DFT results

When BaV6O11 in P63/mmc is calculated with r2SCANh, the lattice constant a is 5.814 Å and the lattice constant c is 13.283 Å.
We ran LAK on spinel Co<sub>3</sub>O<sub>4</sub> and found that its lattice constant a is 8.160 Å. Experimentally, Co3O4 (Fd-3m) has a = 8.066 Å (spinel).
When bertrandite Be<sub>4</sub>H<sub>2</sub>O<sub>9</sub>Si<sub>2</sub> is calculated with RPBE, the lattice constant a is 8.888 Å, the lattice constant b is 15.697 Å and the lattice constant c is 4.668 Å. Experiment gives it a = 8.713, b = 15.268, c = 4.568 Å (diffraction, on the paper's own axes).
When alpha-FeP<sub>4</sub> is calculated with vdW-DF-cx, the lattice constant a is 4.595 Å, the lattice constant b is 13.606 Å, the lattice constant c is 6.966 Å and the cell angle β is 101.51 degrees.